{"compound": "tetragonal Ni4CaKP4", "space_group": "P4/mmm", "method": "r²SCAN", "⟨γ⟩_Wulff [J m⁻²]": 0.68, "dominant facet family's share of the equilibrium crystal shape (ECS) area [%]": 33, "degree of flatness of the equilibrium particle shape": 2.07, "equilibrium crystal shape (ECS) elongation": 1, "degree of sphericity of the equilibrium crystal habit": 0.87, "formation energy at a particle size of 5 nm [eV per atom]": -0.621}
{"compound": "Zr4NbMo12SbO48", "space_group": "P3", "method": "r2SCAN+rVV10", "atomic volume [Å3/atom]": 15}
{"compound": "monoclinic Ga15PdO17F15", "space_group": "P2", "method": "r2SCAN+rVV10", "magnetization M [μB per atom]": 0.0}
{"compound": "(010) triclinic Y4SrSi3O13 surface", "space_group": "P1", "method": "r²SCAN", "remark": "may be polar", "surface energy σ [J m⁻²]": 1.9}
{"compound": "orthorhombic GaTeI", "space_group": "Pnma", "method": "r2SCAN+D4", "K0 [GPa]": 17}
{"compound": "hexagonal MoZnN2", "space_group": "P63/mmc", "method": "r²SCAN", "atomic volume [Å3/atom]": 10}
{"compound": "hexagonal PtV2C", "space_group": "P63/mmc", "system": "no spin", "method": "r²SCAN", "formation energy [eV per atom]": -0.6}
{"compound": "trigonal Rb2Cl", "space_group": "P-3m1", "method": "r2SCAN+rVV10", "formation energy [eV per atom]": -1.5}
{"compound": "BaLaAu2Zn", "space_group": "Pmmn", "method": "r²SCAN", "atomic volume [Å3/atom]": 27}
{"compound": "BaTiTeO6", "space_group": "P312", "method": "an optimally tuned hybrid (PBE-based)", "tuned percentage of short-range HF exchange [%]": 24.8, "Wannier spread Ω of the orbital used for tuning [Å²]": 1.91}
{"compound": "MgHgTe2", "space_group": "I-42d", "system": "(110) surface", "method": "r2SCAN+rVV10", "E_vac − E_VBM [eV]": 5.6}
{"compound": "orthorhombic yttrium fluoride", "space_group": "Pnma", "method": "HSE", "calculated bandgap energy [eV]": 10.3}
{"compound": "monoclinic AlZnMg6SbTe7", "space_group": "Pm", "system": "start: r²SCAN", "method": "GW (G0W0@r2SCAN)", "calculated bandgap energy [eV]": 3.1}
{"compound": "orthorhombic VLuLaO5", "space_group": "Pnma", "method": "HSE", "calculated bandgap energy [eV]": 3.2}
{"compound": "tetragonal Cd12Hg2GdLiS16", "space_group": "I-42m", "method": "r2SCAN+rVV10", "ρ_calc [g/cc]": 5.02, "energy above the convex hull of competing phases [meV/atom]": 51, "cohesive energy (E_coh) [eV per atom]": 3.08}
{"compound": "rhombohedral Nb3AgTl4O14", "space_group": "R-3m", "method": "r²SCAN", "shear modulus G [GPa]": 65, "Young's modulus [GPa]": 171}
{"compound": "SiPoO4", "space_group": "I41/amd", "method": "r²SCAN", "ion-clamped dielectric constant (r²SCAN)": 4.59}
{"compound": "tetragonal Rh4RbGe3", "space_group": "P4/mmm", "method": "r2SCAN+rVV10", "atomic volume [Å3/atom]": 20}
{"compound": "trigonal CdZrScB3", "space_group": "P-3m1", "method": "r²SCAN", "magnetization M [μB per atom]": 0.0}
{"compound": "hexagonal Ni2Fe3Mn3Zr4", "space_group": "P63/mmc", "method": "r²SCAN", "remark": "the magnetic order is undecided", "magnetization M [μB per atom]": 0.7}
{"compound": "(111) cubic TaBa2TlO6 surface", "space_group": "Fm-3m", "method": "r²SCAN", "remark": "may be polar", "surface energy σ [J m⁻²]": 1.4}
{"compound": "orthorhombic bismuth oxide", "space_group": "Pbcn", "method": "r²SCAN", "shear modulus G [GPa]": 23, "Young's modulus [GPa]": 56, "measured": "Bi2O3 (β (tetragonal)): Young's modulus = 90 GPa (490 nm film on fused quartz, (021) oriented, nanoindentation)"}
{"compound": "Ta6SeS", "space_group": "P4mm", "method": "r2SCAN+D4", "magnetization M [μB per atom]": 0.0}
{"compound": "tetragonal AlGaMg2BaN4", "space_group": "I-4", "method": "PBEsol, at the ground state's structure", "estimated energy of the trivalent cerium 5d state below the bottom of the conduction band [eV]": 0.90}
{"compound": "Zn2AlPN4", "space_group": "Pmn21", "system": "Fe on Al's site", "method": "the study of a defect (r2SCAN, against HSE06's band edges)", "ΔHf of the defect at EF = E_VBM + Eg/2 in its most favorable growth limit [eV]": 1.24}
{"compound": "(013) orthorhombic NbTaN3 surface", "space_group": "Pmmn", "method": "r²SCAN", "surface energy σ [J m⁻²]": 1.8}
{"compound": "cubic InCu4Sc", "space_group": "F-43m", "method": "LDA", "ρ_calc [g/cc]": 8.42, "density of states at the Fermi level [per eV per atom]": 0.06}
{"compound": "hexagonal ordered Ba0.2Ca0.8Te", "space_group": "P63/mmc", "method": "r2SCAN+rVV10", "atomic volume [Å3/atom]": 34}
{"compound": "RhGe", "space_group": "Pm-3m", "method": "r²SCAN", "formation energy [eV per atom]": -0.2, "measured": "RhGe (Pnma): formation enthalpy = -110 kJ/mol (by direct synthesis calorimetry)"}
{"compound": "rhombohedral Mn3Si2O25P6", "space_group": "R-3c", "method": "r2SCAN+U", "atomic volume [Å3/atom]": 13}
{"compound": "(118) tetragonal W2YTlO8 surface", "space_group": "I-4", "method": "r²SCAN", "remark": "perhaps lowered by a distortion", "surface energy σ [J m⁻²]": 0.3}
{"compound": "(111) monoclinic AlPtPd2Fe2 surface", "space_group": "P2/m", "method": "r²SCAN", "work function φ [eV]": 4.8}